HSE06 fit to orders, Monte Carlo run on GaVO3 (R3c) finished: T_C from J_ij fitted to HSE06 energies of spin configurations = 28 K
HSE06 fit to orders, Monte Carlo run on monoclinic BiMnO3 (C2/c, No. 15), transition: Curie finished: T_C from J_ij fitted to HSE06 energies of spin configurations = 203 K; vs lab value: Curie temperature = 100 K (roughly, by magnetometry, on a single crystal)
HSE06 fit to orders, Monte Carlo run on Cr2SeSI2 (P2_1/m, No. 11), transition: Curie (remark: from a model that lacks a coupling along its rows) finished: T_C from J_ij fitted to HSE06 energies of spin configurations = 189 K